| Formula | Symmetry | Case | Functional | Remark | Result | experimental value |
|---|---|---|---|---|---|---|
| Ni2O4Si spinel | - | +2.4% equibiaxial strain in (111), other strain components zero | DFT-PBEsol | - | maximum local spin moment 1.560 Bohr magnetons; mean in-plane stress σ_∥ (positive = tensile) 10.76 GPa | unstrained Ni2O4Si (Pnma): ordered moment = 2.03 μB (for Ni, 2 K, neutron powder diffraction) |
| trigonal BiGe2S5V | P3m1 | - | LDA+U | - | maximum local spin moment 2.051 Bohr magnetons | - |
| RbNiF3 | Pm-3m | - | DFT-HSE06 | - | maximum local spin moment 1.749 Bohr magnetons | - |
| Li2NiSn2 | I41/amd | - | DFT-PBE | - | maximum local spin moment 0.000 Bohr magnetons | - |
| CdI2-type Br2Co | - | - | vdW-DF2 | - | maximum local spin moment 2.503 Bohr magnetons | ordered moment = 2.8 μB (for Co, neutron diffraction) |
| cubic O3SrV | Pm-3m | ferromagnetically ordered | PW91 | doubtful | maximum local spin moment 0.283 Bohr magnetons | - |
| triclinic F10Fe3MnRb2 | P-1 | - | DFT-r2SCAN | - | maximum local spin moment 4.610 Bohr magnetons | - |
| trigonal Mo3S5Se3Ta | P3m1 | - | rev-vdW-DF2 | doubtful | maximum local spin moment 0.088 Bohr magnetons | - |
| AgVF4 | C2/c | - | DFT-r2SCAN | - | maximum local spin moment 1.870 Bohr magnetons | - |
| cubic NaNi3O12Ti4 | Im-3 | - | DFT-r2SCAN | - | maximum local spin moment 1.460 Bohr magnetons | - |
| rhombohedral Cr2La4O12Ti | R-3 | - | DFT-r2SCAN | - | maximum local spin moment 1.970 Bohr magnetons | - |
| olivine CoLiO4P | - | - | PBE+U | - | maximum local spin moment 2.750 Bohr magnetons | ordered moment = 3.54 μB (olivine, orthorhombic, single crystal, for Co, 2 K, single-crystal neutron diffraction) |
| trigonal Al2EuGe2O8 | P-3 | - | PBE+U | - | maximum local spin moment 6.740 Bohr magnetons | - |
| tetragonal Mn2Ni3Zn | P4/mmm | - | DFT-PBEsol | - | maximum local spin moment 3.354 Bohr magnetons | - |
| hexagonal Co12Ge7Lu2 | P-6 | - | DFT-PBE | - | maximum local spin moment 0.560 Bohr magnetons | - |
| rhombohedral Cr2FeO6Sb | R3 | - | DFT-r2SCAN | - | maximum local spin moment 3.790 Bohr magnetons | - |
| rhombohedral Ni3O4Zn | R-3m | biaxially strained by -1% in the (0001) plane | mBJ | - | maximum local spin moment 1.722 Bohr magnetons | - |
| orthorhombic BiO7RbV2 | Pmc21 | - | PBE+U | - | maximum local spin moment 0.000 Bohr magnetons | - |
| ScBi2FeO6 | R3 | -1% biaxial strain in the (0001) plane | PBE+U | - | maximum local spin moment 4.231 Bohr magnetons | - |
| orthorhombic ClNdO | Cmme | - | DFT-HSE06 | - | maximum local spin moment 2.831 Bohr magnetons | - |
| Li2MnCr3O8 | P63mc | - | DFT-PBEsol | - | maximum local spin moment 3.180 Bohr magnetons | - |
| cubic Cs2F6FeNa | Fm-3m | - | DFT-PBE | - | maximum local spin moment 3.942 Bohr magnetons | - |
| Cl3V | - | nanosheet | LDA+U | not the ground state | maximum local spin moment 1.953 Bohr magnetons | - |
| orthorhombic MnRb2Te2 | Ibam | at 8 GPa | DFT-PBE | - | maximum local spin moment 4.704 Bohr magnetons | - |
| monoclinic C5Fe11Mo6 | C2/m | - | DFT-PBE | - | maximum local spin moment 1.900 Bohr magnetons | - |
| rhombohedral In3O6Ti | R3 | - | HSE03 | - | maximum local spin moment 0.428 Bohr magnetons | - |
| orthorhombic C2CrIrV | Pnnm | - | DFT-PBE | - | maximum local spin moment 0.000 Bohr magnetons | - |
| orthorhombic O7VY3 | C2221 | - | PBE+U | - | maximum local spin moment 0.000 Bohr magnetons | - |
| triclinic B3CoLi3O7 | P-1 | - | PBE+U | - | maximum local spin moment 2.730 Bohr magnetons | - |
| monoclinic FeO4Ta | P21/c | - | DFT-r2SCAN | not the ground state | maximum local spin moment 4.161 Bohr magnetons | FeO4Ta (P42/mnm): ordered moment = 2.96 μB (for Fe, 77 K) |
| Br2Mn | - | nanosheet | DFT-PBEsol | - | maximum local spin moment 4.555 Bohr magnetons | - |
| monoclinic BiCrMn6O12 | Cm | - | PBE+U | - | maximum local spin moment 4.000 Bohr magnetons | - |